Simulation summary

monoclinic Cs3Y(PO4)2 [P21] / DFT (r2SCAN) / volume 19.2 Å3/atom; vs expt.: volume 18.98 Å³/atom (296 K, diffraction)